Task: estimate the r2SCAN result for beta-LiSn [I41/amd].
Answer: lattice parameter along the a axis 4.433 Å, unit-cell parameter c 25.72 Å, volumetric mass density 4.954 g/cm3, mean nearest-neighbour distance 2.984 Å and smallest interatomic separation 2.932 Å
Measurements on it find a = 4.387, c = 25.511 Å (experimental cell quoted from ICSD 107516).

Task: estimate the PBEsol result for monoclinic NbTe₄ (niobium tetratelluride) [C2/c].
Answer: lattice parameter along the a axis 9.181 Å, b-axis lattice constant 9.201 Å and unit-cell parameter c 6.781 Å

Task: estimate the r2SCAN result for a substitutional chlorine impurity at the oxygen site (6-fold site) in tetragonal K₃NO₃ [I4cm] (1 out of 12).
Answer: lattice parameter along the a axis 7.256 Å, unit-cell parameter c 10.68 Å, average distance from the dopant site to its 6 nearest neighbors 2.950 Å and volumetric strain based on volume per atom 5.803 %

Task: estimate the r2SCAN result for tetragonal NbB (niobium monoboride) [I4₁/amd].
Answer: lattice parameter along the a axis 3.227 Å, unit-cell parameter c 17.54 Å, volumetric mass density 7.542 g/cm3, mean nearest-neighbour distance 2.161 Å and mean interatomic distance between niobium and its 7 nearest neighbouring atoms 2.435 Å
Measurements on NbB (orthorhombic, Cmcm) find a density of 7.6 g/cm³ (theoretical density).

Task: estimate the r2SCAN result for cubic CaB₁₂Sn [Fm-3m].
Answer: lattice parameter along the a axis 8.333 Å

Q: What does r2SCAN give for hexagonal NbIrZn [P-62m]?
A: The lattice parameter along the a axis is 7.399 Å and the unit-cell parameter c is 2.891 Å.

Q: What does r2SCAN give for LaCu2GeSi [I4mm]?
A: The lattice parameter along the a axis is 4.187 Å and the unit-cell parameter c is 10.01 Å.

Q: What does r2SCAN give for Fe3Co7 [P-6m2]?
A: The lattice parameter along the a axis is 2.477 Å and the unit-cell parameter c is 20.97 Å.

Task: estimate the r2SCAN result for Pt5ZnAs [P4/mmm].
Answer: lattice parameter along the a axis 3.922 Å and unit-cell parameter c 7.128 Å

Task: estimate the r2SCAN result for monoclinic TaNb₃P₄ [Cm].
Answer: lattice parameter along the a axis 11.92 Å, b-axis lattice constant 3.330 Å, unit-cell parameter c 6.671 Å and lattice angle β of the conventional cell 106.3 deg

Task: estimate the HSE06 result for monoclinic RbSbO₂ [C2/c].
Answer: lattice parameter along the a axis 8.041 Å, b-axis lattice constant 9.371 Å and unit-cell parameter c 5.579 Å

Q: What does r2SCAN give for a substitutional scandium impurity at the titanium site in Cu3Au-type TiIr₃ (1 out of 8)?
A: The lattice parameter along the a axis is 3.859 Å, the average distance from the dopant site to its 12 nearest neighbors is 2.765 Å and the volumetric strain based on volume per atom is 0.643 %.

Q: What does r2SCAN give for monoclinic Zr₈C₃N₂ [C2/m]?
A: The lattice parameter along the a axis is 11.43 Å, the b-axis lattice constant is 6.596 Å, the unit-cell parameter c is 5.747 Å, the volumetric mass density is 6.474 g/cm3, the mean nearest-neighbour distance is 2.270 Å and the lattice angle β of the conventional cell is 110.0 deg.

Q: What does r2SCAN give for monoclinic MnZn₂O₃ [Cc]?
A: The lattice parameter along the a axis is 5.645 Å, the b-axis lattice constant is 9.796 Å and the unit-cell parameter c is 5.600 Å.

Q: What does PBEsol give for a (010) film of Y2Ni2Sn (about 11 Å thick)?
A: The lattice parameter along the a axis is 4.218 Å, the b-axis lattice constant is 8.218 Å, the mean nearest-neighbour distance is 2.595 Å and the thickness t measured between outermost atomic centres is 10.19 Å.

Task: estimate the HSE06 result for a substitutional arsenic impurity at the phosphorus site (8-fold site) in orthorhombic K₂P₃ [Fmmm] (dopant: As, 3.33%).
Answer: lattice parameter along the a axis 8.668 Å, b-axis lattice constant 9.411 Å, unit-cell parameter c 14.40 Å, average distance from the dopant site to its 2 nearest neighbors 2.278 Å and volumetric strain based on volume per atom 0.404 %